C5H6N2OSe (P21/c): calculated and measured properties

### Volume
| source | value | notes |
|---|---|---|
| experiment | 10.35 Å³/atom | 120 K, diffraction |
| r2SCAN+rVV10 | 9.98 Å³/atom | calculated |